PBEsol run on Sn3GeSe4 (Cm), at 1.5 GPa (remark: doubtful) finished: relative permittivity εr (electronic contribution, averaged over directions) = 13.83, static refractive index n(0) averaged over directions = 3.719
HLE16 run on BeCd₂S₂Se₂Zn (No. 6) finished: relative permittivity εr (electronic contribution, averaged over directions) = 4.739, static refractive index n(0) averaged over directions = 2.177
r²SCAN run on KAuSe (Pnma) finished: relative permittivity εr (electronic contribution, averaged over directions) = 4.232, static refractive index n(0) averaged over directions = 2.057
r2SCAN+D3(BJ) run on GeO2 (Cc) finished: relative permittivity εr (electronic contribution, averaged over directions) = 2.612, static refractive index n(0) averaged over directions = 1.616; vs measured: GeO2 (P42/mnm): electronic permittivity = 4.1 (in the basal plane); GeO2 (quartz, P3121): refractive index = 1.735
r2SCAN+D3(BJ) run on In₂S₃ (No. 12), (001)-plane biaxial strain: +1% finished: relative permittivity εr (electronic contribution, averaged over directions) = 7.062, static refractive index n(0) averaged over directions = 2.657; vs measured: In2S3 (β, I41/amd): electronic permittivity = 6.5 (300 K, n-type); In2S3 (γ, P-3m1): refractive index = 3.06 (300 K, As-doped)
LDA run on NaRa2O6Br (Fm-3m) (remark: doubtful) finished: relative permittivity εr (electronic contribution, averaged over directions) = 4.111, static refractive index n(0) averaged over directions = 2.028
AM05 run on AlO₃Sb (No. 160) finished: relative permittivity εr (electronic contribution, averaged over directions) = 5.036, static refractive index n(0) averaged over directions = 2.244, optical birefringence (extraordinary minus ordinary) = -0.131
PBEsol run on Au₂Cs₃P₂Rb (No. 6), (001)-plane biaxial strain: +1.5% (remark: doubtful) finished: relative permittivity εr (electronic contribution, averaged over directions) = 7.305, static refractive index n(0) averaged over directions = 2.703
LDA run on CaCl₂Hg (No. 166) finished: relative permittivity εr (electronic contribution, averaged over directions) = 3.264, static refractive index n(0) averaged over directions = 1.807, optical birefringence (extraordinary minus ordinary) = -0.137
PBEsol run on LiRhSbY (No. 216) (remark: doubtful) finished: relative permittivity εr (electronic contribution, averaged over directions) = 18.63, static refractive index n(0) averaged over directions = 4.316
PBEsol run on BaF₆Si (No. 225) finished: relative permittivity εr (electronic contribution, averaged over directions) = 1.824, static refractive index n(0) averaged over directions = 1.351, optical birefringence (extraordinary minus ordinary) = 0.000, lowest zone-center optical phonon frequency (negative if imaginary) = -28.62 cm^-1
r²SCAN run on Mg5AsP7 (Cm) (remark: doubtful) finished: relative permittivity εr (electronic contribution, averaged over directions) = 10.75, static refractive index n(0) averaged over directions = 3.279
PBEsol+U run on Be₂MgS₄Zn (No. 111) finished: relative permittivity εr (electronic contribution, averaged over directions) = 5.140, static refractive index n(0) averaged over directions = 2.267, optical birefringence (extraordinary minus ordinary) = 0.013
r²SCAN run on BaMgMoO₆Sr (No. 216), at a pressure of 20 GPa finished: relative permittivity εr (electronic contribution, averaged over directions) = 4.612, static refractive index n(0) averaged over directions = 2.148, optical birefringence (extraordinary minus ordinary) = 0.000
N12 run on O₂Sn (No. 61) (remark: doubtful) finished: relative permittivity εr (electronic contribution, averaged over directions) = 5.434, static refractive index n(0) averaged over directions = 2.331; vs measured: O2Sn (P42/mnm): electronic permittivity = 4.05 (average over crystal directions); O2Sn (tetragonal, P42/mnm): refractive index = 1.997 (293 K)
AK13 run on AsAuSr₂ (No. 160) finished: relative permittivity εr (electronic contribution, averaged over directions) = 6.816, static refractive index n(0) averaged over directions = 2.611
PBEsol run on AlO₄V (No. 12) finished: relative permittivity εr (electronic contribution, averaged over directions) = 5.148, static refractive index n(0) averaged over directions = 2.269
PBEsol run on Li2ZnGeSe4 (I-42m) (remark: doubtful) finished: relative permittivity εr (electronic contribution, averaged over directions) = 6.462, static refractive index n(0) averaged over directions = 2.542
PBEsol run on SeTe₂Zn₃ (No. 186) (remark: doubtful) finished: relative permittivity εr (electronic contribution, averaged over directions) = 8.512, κl,avg (300 K) = 9.003 W m-1 K-1, in-plane (⊥ c) lattice thermal conductivity at room temperature = 9.884 W m-1 K-1, phonon thermal conductivity along the c-axis at room temperature = 7.239 W m-1 K-1, mean κ_lat of the monoisotopic crystal at room temperature = 9.322 W m-1 K-1, static refractive index n(0) averaged over directions = 2.918
r²SCAN run on SrCaW2O8 (I-4) finished: relative permittivity εr (electronic contribution, averaged over directions) = 3.466, static refractive index n(0) averaged over directions = 1.862, optical birefringence (extraordinary minus ordinary) = 0.010
PBEsol run on Cd4BeTe5 (Imm2) (remark: doubtful) finished: relative permittivity εr (electronic contribution, averaged over directions) = 8.688, κl,avg (300 K) = 3.758 W m-1 K-1, mean κ_lat of the monoisotopic crystal at room temperature = 3.809 W m-1 K-1, static refractive index n(0) averaged over directions = 2.947
PBEsol run on RbRhSe₂ (No. 166) (remark: doubtful) finished: relative permittivity εr (electronic contribution, averaged over directions) = 12.82, static refractive index n(0) averaged over directions = 3.580
r²SCAN run on ordered Sc₀.₅In₀.₅N (No. 160) (remark: doubtful) finished: relative permittivity εr (electronic contribution, averaged over directions) = 6.615, static refractive index n(0) averaged over directions = 2.572
GAM run on CdPbSe₂ (No. 129) (remark: doubtful) finished: relative permittivity εr (electronic contribution, averaged over directions) = 13.72, static refractive index n(0) averaged over directions = 3.704
r²SCAN run on Sr2ZnO2Br2 (C2/m) finished: relative permittivity εr (electronic contribution, averaged over directions) = 3.500, static refractive index n(0) averaged over directions = 1.871
PBEsol run on Ba4P2O (Cmce), -0.5% biaxial strain in the (001) plane (remark: doubtful) finished: relative permittivity εr (electronic contribution, averaged over directions) = 8.518, static refractive index n(0) averaged over directions = 2.918
r2SCAN+D3(BJ)-ATM run on AlGa₂N₅Sc₂ (No. 160), at a pressure of 9 GPa finished: relative permittivity εr (electronic contribution, averaged over directions) = 7.762, static refractive index n(0) averaged over directions = 2.786
PBEsol run on ordered AgBr₀.₂I₀.₈ (No. 139), (110)-plane biaxial strain: +2% finished: relative permittivity εr (electronic contribution, averaged over directions) = 7.744, static refractive index n(0) averaged over directions = 2.783
PBEsol run on CdGa4P4Se (R3m) (remark: doubtful) finished: relative permittivity εr (electronic contribution, averaged over directions) = 10.39, static refractive index n(0) averaged over directions = 3.224
PBEsol run on Hg₂PbS₄Zn (No. 121) (remark: doubtful) finished: relative permittivity εr (electronic contribution, averaged over directions) = 8.198, static refractive index n(0) averaged over directions = 2.863
PBEsol run on CsLiRbSb (No. 11) (remark: doubtful) finished: relative permittivity εr (electronic contribution, averaged over directions) = 6.600, static refractive index n(0) averaged over directions = 2.569
r2SCAN+D4 run on Rb3CdH5 (I4/mcm), +2.4% biaxial strain in the (001) plane, other dimensions held finished: relative permittivity εr (electronic contribution, averaged over directions) = 2.847, static refractive index n(0) averaged over directions = 1.687, optical birefringence (extraordinary minus ordinary) = 0.022